compound	symmetry	method	remark	result	observed
millerite (NiS)	R3m	PBE	-	lattice constant a 9.589 angstrom; lattice constant c 3.143 angstrom	a = 9.612 Å (millerite)
fluorite-type strontium chloride	-	HSE06	-	highest zone-centre mode frequency (LO/TO splitting included) 224 cm^-1; ωLO(Γ) 224 cm^-1	zone-centre LO phonon = 228 cm⁻¹ (fluorite, F1u mode, infrared)
scheelite-type sodium periodate	-	PBEsol	of the electrons alone, at long wavelengths	refraction index 1.82; birefringence 0.0675	refractive index = 1.743 (H0_4, tetragonal, at 589 nm, along c)
α-SnSe	Pnma	BLYP, Reuss's bound, as under hydrostatic pressure	it relaxed far from the starting structure	B0 2 GPa	bulk modulus = 31.1 GPa (alpha-SnSe, GeS type, orthorhombic Pnma, synchrotron powder XRD in DAC)